DFT results

## rhombohedral In5P3As2 (R3m), +1.5% uniaxial strain along [0001]
GFN1-xTB (tight binding) results
mean atomic volume: 27 Å³/atom

## orthorhombic Ba2CaNb3O9 (Cmmm), +1% uniaxial strain along [100]
PET-OMAD-S (machine-learned potential) results
energy relative to the unstrained structure: 0.732 meV atom⁻¹
applied uniaxial stress (σ > 0 for tension): 1.824 GPa

## monoclinic CoFe (C2/c)
MEAM (force field) results
mean atomic volume: 12 Å³/atom
experiment: CoFe (Pm-3m): volume 11.66 Å³/atom (diffraction)

## La2ScRuO6 (P4/mmm), at 6 GPa
GGA-PBEsol results
relative change in volume ΔV/V0: -2.924 %

## anatase TiO2 (I41/amd), started as C2/c
DFT-LDA results
formation enthalpy: -3.4 eV/atom
experiment: formation enthalpy -941.4 kJ/mol (anatase, 298 K)

## PdAgAuIn (P3m1)
GGA-PBE results
formation enthalpy: -0.1 eV/atom

## cubic LaPtBi (F-43m), on the lattice of LuPtBi
HSEsol results
calculated band gap: 0.4 eV

## hexagonal CaPt5 (P6/mmm)
GGA-PBEsol results
length of lattice vector a: 5.315 Å
c: 4.377 Å
crystal density: 15.75 g/cm^3
average nearest-neighbor distance ⟨dNN⟩: 2.731 Å
experiment: a = 5.322, c = 4.368 Å

## BaAl2Te4 (I422)
PET-OMat-S (machine-learned potential) results
remark: without LO-TO splitting
highest phonon wavenumber at q = 0 (without LO–TO splitting): 341 cm-1

## orthorhombic NbTiReWS8 (Pmm2)
PBE+D3(BJ) results
DOS within ~0.4 eV of EF: 0.474 states/eV per atom

## monoclinic NaAuBr3 (C2/m), +2.25% shear strain between [001] and [010]
HSE06 hybrid DFT results
remark: doubtful: the step to a band edge, which was taken from another method's bands, may not hold here
calculated minimum vertical band gap: 0.828 eV

## trigonal Cs2NaI3 (P-3m1)
GGA-PBEsol results
direction-averaged hole mass mh (harmonic mean): 1.121 m0
shear modulus (VRH average): 4.92 GPa
Young's modulus (Voigt–Reuss–Hill average): 12.94 GPa
single-crystal elastic constant C11: 15.55 GPa
single-crystal elastic constant C12: 7.78 GPa

## monoclinic Cd3HgS3Se (Pm), +3% uniaxial strain along [001]
Stillinger-Weber (force field) results
energy relative to the unstrained structure: 6.267 meV atom⁻¹
applied uniaxial stress (σ > 0 for tension): 2.617 GPa

## orthorhombic HfZr2TaMo2 (Imm2), -3% biaxial strain in the (001) plane
SevenNet-l3i5 (machine-learned potential) results
mean atomic volume: 19 Å³/atom

## rhombohedral Co4GeSi3 (R3), at 4.5 GPa
GFN1-xTB (tight binding) results
remark: without LO-TO splitting
highest phonon wavenumber at q = 0 (without LO–TO splitting): 434 cm-1

## hexagonal Ge3Si3N8 (P-6), +1.2% biaxial strain in the (0001) plane
GGA-PBEsol results
static relative permittivity: 9

## rhombohedral Pb2Si3C5 (R3m)
GGA-PBE results
effective mass of electrons: 0.30 m0

## tetragonal GeSnS2 (P4mm)
mBJ results
effective mass of electrons: 0.52 m0

## tetragonal GeInSbSe4 (I-4m2)
SevenNet-0 (machine-learned potential) results
mean atomic volume: 26 Å³/atom

## rhombohedral ZnSiO3 (R32), +2% biaxial strain in the (0001) plane
SevenNet-l3i5 (machine-learned potential) results
mean atomic volume: 9 Å³/atom
experiment: unstrained ZnSiO3 (C2/c): volume 11.05 Å³/atom (diffraction)

## Ga8P3As5 (P2), -1.5% uniaxial strain along [100]
r2SCAN meta-GGA results
direction-averaged hole mass mh (harmonic mean): 0.174 m0
energy relative to the unstrained structure: 2.133 meV atom⁻¹
applied uniaxial stress (σ > 0 for tension): -2.029 GPa

## Ni2AuSn (P42/mmc)
r2SCAN meta-GGA results
DOS within ~0.4 eV of EF: 0.531 states/eV per atom
energy relative to the Fm-3m ordering: 61.62 meV atom⁻¹

## rhombohedral Mg2Ni3Ga (R-3m), +4.5% uniaxial strain along [1-100]
GGA-PBE results
DOS within ~0.2 eV of EF: 0.467 states/eV per atom

## tetragonal LaScO3 (I4/mcm)
HSE06 hybrid DFT results
calculated minimum vertical band gap: 4.705 eV
experiment: LaScO3 (Pnma): band gap 6.0 eV (onset of optical conductivity)

## CsF (Fm-3m), on the lattice of TlF
r²SCAN+rVV10 results
effective mass of electrons: 0.51 m0

## orthorhombic GeSi3O8 (Cmmm)
GGA-PBEsol results
effective mass of electrons: 0.42 m0

## orthorhombic CaBiI (Fmmm)
GGA-PBE results
crystal density: 6.005 g/cm^3
average nearest-neighbor distance ⟨dNN⟩: 3.153 Å
length of lattice vector a: 7.183 Å
b: 9.675 Å
c: 11.97 Å
mean distance between the Bi site and its first-shell neighbors: 3.101 Å

## tetragonal TaWC2 (P4/mmm), +1.2% biaxial strain in the (100) plane
GGA-PBE results
remark: doubtful
energy relative to the unstrained structure: 5.442 meV atom⁻¹

## La3AgSiS7 (P63), -1.5% biaxial strain in the (0001) plane, other dimensions held
HSE06 hybrid DFT results
calculated minimum vertical band gap: 3.091 eV

## trigonal HfSnO2 (P321), on the lattice of HfTiO2
LAK results
DOS within ~0.4 eV of EF: 0.264 states/eV per atom

## NbSnO4 (Cmmm), at 3 GPa
GGA-PBEsol results
DOS within ~0.2 eV of EF: 0.267 states/eV per atom

## hexagonal GaBSb2 (P-6m2)
GGA-PBE results
calculated band gap: 0.0 eV